{"compound": "cubic AuNi₄Sc", "space_group": "F-43m, cubic", "method": "DFT-r2SCAN", "mean atomic volume [Å3/atom]": 12.8}
{"compound": "orthorhombic Ag₄Pt₂Cu₃", "space_group": "Fmm2, orthorhombic", "method": "MACE-MPA-0 (machine-learned potential)", "mean atomic volume [Å3/atom]": 15.6}
{"compound": "orthorhombic Pt₃Mo", "space_group": "Pmmm, orthorhombic", "method": "DFT-PBEsol", "mean atomic volume [Å3/atom]": 14.9}
{"compound": "tetragonal ordered MnAlSi₀.₇₅Ge₀.₂₅", "space_group": "I4mm, tetragonal", "method": "PET-OMat-S (machine-learned potential)", "mean atomic volume [Å3/atom]": 14.1}
{"compound": "orthorhombic CoAuNa₂O₄", "space_group": "Amm2, orthorhombic", "method": "r²SCAN+rVV10", "remark": "not the ground state", "mean atomic volume [Å3/atom]": 13.4}
{"compound": "orthorhombic Sn₂In₆Ag₂Au₅Cu", "space_group": "Fmm2, orthorhombic", "method": "DFT-r2SCAN", "mean atomic volume [Å3/atom]": 20.8}
{"compound": "cubic BiNiIn", "space_group": "F-43m, cubic", "method": "DFT (LDA)", "mean atomic volume [Å3/atom]": 20.8}
{"compound": "orthorhombic CoCr", "space_group": "Pmma, orthorhombic", "method": "MEAM (force field)", "mean atomic volume [Å3/atom]": 11.3}
{"compound": "monoclinic Sn₅Co₂La₄", "space_group": "C2/m, monoclinic", "method": "DFT-HSE06", "mean atomic volume [Å3/atom]": 25.8}
{"compound": "tetragonal ordered Zr₀.₅Ti₀.₅GeO₄", "space_group": "I-4, tetragonal", "method": "vdW-DF3-opt2", "mean atomic volume [Å3/atom]": 10.1}
{"compound": "orthorhombic Co₃Pt", "space_group": "Fmmm, orthorhombic", "method": "DFT-PBEsol", "mean atomic volume [Å3/atom]": 11.7}
{"compound": "A15 tantalum", "method": "DFT-PBEsol", "mean atomic volume [Å3/atom]": 18.1, "expt.": "Ta (P-421m): volume = 18.41 Å³/atom (diffraction)"}
{"compound": "triclinic Hg₂MgSTe₂", "space_group": "P1, triclinic", "method": "DFT-HSE06", "mean atomic volume [Å3/atom]": 31.2}
{"compound": "rhombohedral ordered Zr₀.₅Ti₀.₅As", "space_group": "R3m, rhombohedral", "method": "DFT-PBEsol", "mean atomic volume [Å3/atom]": 18.4}
{"compound": "trigonal InSrGeH", "space_group": "P3m1, trigonal", "method": "SCAN+rVV10", "mean atomic volume [Å3/atom]": 21.4}
{"compound": "orthorhombic ordered SrTe₂.₅Se₀.₅", "space_group": "Cmm2, orthorhombic", "method": "DFT-r2SCAN", "mean atomic volume [Å3/atom]": 32.9}
{"compound": "tetragonal ordered SrZn₂Sn₀.₅Si₁.₅", "space_group": "P-4m2, tetragonal", "method": "DFT-r2SCAN", "mean atomic volume [Å3/atom]": 20.4}
{"compound": "monoclinic AlAg₅", "space_group": "C2/m, monoclinic", "method": "MACE-MPA-0 (machine-learned potential)", "mean atomic volume [Å3/atom]": 17.5}
{"compound": "rhombohedral BiSbIn₂O₆", "space_group": "R3, rhombohedral", "method": "DFT-HSE06", "mean atomic volume [Å3/atom]": 15.3}
{"compound": "orthorhombic In₂RhLa", "space_group": "Cmcm, orthorhombic", "method": "MACE-MPA-0 (machine-learned potential)", "mean atomic volume [Å3/atom]": 23.7, "expt.": "volume = 22.85 Å³/atom (diffraction)"}
{"compound": "tetragonal In₄Rh", "space_group": "P4/mmm, tetragonal", "method": "PET-MAD-S 1.6 (machine-learned potential)", "mean atomic volume [Å3/atom]": 23.8}
{"compound": "hexagonal Co₃Rh", "space_group": "P6₃/mmc, hexagonal", "method": "MACE-MPA-0 (machine-learned potential)", "mean atomic volume [Å3/atom]": 11.9}
{"compound": "Cu7Zn2Ga2", "space_group": "Imm2", "method": "MACE-MPA-0 (machine-learned potential)", "mean atomic volume [Å3/atom]": 13.3}
{"compound": "orthorhombic Ga₆NiCo₇Hf₂", "space_group": "Fmm2, orthorhombic", "method": "DFT-PBEsol", "mean atomic volume [Å3/atom]": 12.3}